DFT results

* ruthenium, at 8 GPa: WC volume 13 Å³ per atom; vs expt.: Ru (P63/mmc) at ambient pressure: volume = 13.55 Å³/atom (diffraction)
* HfZrSnSe6 (P3m1): optB88-vdW (remark: doubtful: it includes the strain energy of another functional's geometry) formation energy -1.0 eV per atom